Q: What does BEEF-vdW give for rock-salt UO?
A: The calculated VBM–CBM gap is 0.00 eV.

Task: estimate the HSE06 result for Eu3Sb4S9 (Pnma, orthorhombic) (on the r2SCAN structure).
Answer: calculated VBM–CBM gap 0.49 eV

Task: estimate the G₀W₀@r2SCAN+U result for Ni3TeO6 (R3, rhombohedral) (on the r2SCAN+U structure).
Answer: calculated VBM–CBM gap 3.46 eV
As measured, Ni3TeO6 (R3) has an optical gap of 2.6 eV (roughly, the onset of strong interband transitions, at 4.2 and 300 K, from optical transmittance, on a single crystal).

Task: estimate the optB86b-vdW result for layered LiVO2 (R-3m, rhombohedral).
Answer: calculated VBM–CBM gap 0.00 eV

Task: estimate the vdW-DF2 result for Eu3S4 (I-43d, cubic).
Answer: calculated VBM–CBM gap 0.00 eV
In the lab, Eu3S4 (I-43d) shows an optical gap of 1.7 eV (Th3P4 type, optical absorption edge).

Task: estimate the LC-ωPBE result for Ba4Ge3S9Cl2 (P6_3, hexagonal) (on the r2SCAN+rVV10 structure).
Answer: calculated VBM–CBM gap 8.94 eV
As measured, it has a band gap of 2.91 eV (hexagonal).

Task: estimate the PBE+U result for skutterudite CeFe4P12.
Answer: calculated VBM–CBM gap 0.35 eV
Measurements on it find a band gap of 0.1 eV (filled skutterudite, NMR).

Task: estimate the revPBE+D3 result for Ce6Si4S17 (P-1, triclinic).
Answer: calculated VBM–CBM gap 0.13 eV
In the lab, it shows a band gap of 2.56 eV (triclinic).

Q: What does r2SCAN give for zinc-blende BP (F-43m, cubic)?
A: The calculated VBM–CBM gap is 1.41 eV.
Experimentally, it has a band gap of 2.1 eV.

Q: What does r2SCAN+rVV10 give for zircon-type LuVO4 (I41/amd)?
A: The calculated VBM–CBM gap is 3.32 eV.
In experiments on LuVO4 (I41/amd), the band gap is 3.87 eV (luminescence excitation spectra).

Q: What does PBE0 give for LiSrBO3 (P21/c)?
A: The calculated VBM–CBM gap is 6.93 eV.
Experimentally, LiSrBO3 (P21/c) has an optical gap of 5.81 eV (powder, sol-gel phosphor host, Gd-doped samples studied, diffuse reflectance).

Task: estimate the HSE06+D3 result for wolframite InTaO4 (P2/c, monoclinic).
Answer: calculated VBM–CBM gap 5.45 eV